karrooite (MgTi2O5) (Cmcm) / HSE06 / theoretical energy band gap 4.5 eV [experiment: band gap 3.4 eV (pseudobrookite)]
Sr2SnS3F2 (Pnma) / LAK / theoretical energy band gap 2.7 eV [experiment: Sr2SnS3F2 (orthorhombic): band gap 3.06 eV]
K3NaSn3Se8 (P4/nbm) / r2SCAN, corrected for spin-orbit coupling / theoretical energy band gap 1.8 eV [experiment: K3NaSn3Se8 (tetragonal): band gap 2.2 eV]
defect pyrochlore AgSbO3, structure from r2SCAN relaxation / PBEsol-1/2 / theoretical energy band gap 2.2 eV [experiment: optical gap 2.3 eV (at room temperature, by spectroscopic ellipsometry, on a polished pressed pellet)]
monoclinic TlGaSe2 / HSEsol / theoretical energy band gap 1.8 eV [experiment: band gap 1.95 eV (monoclinic, indirect)]
orthorhombic As2O5 / LAK / theoretical energy band gap 2.6 eV
Pb2(VO)3(SeO3)5 (Pnma) / PBEsol / theoretical energy band gap 1.0 eV [experiment: Pb2(VO)3(SeO3)5 (orthorhombic): band gap 3.14 eV]
orthorhombic PdSe2 (Pbca) / r2SCAN / theoretical energy band gap 0.3 eV [experiment: band gap 0.4 eV (distorted pyrite-type orthorhombic)]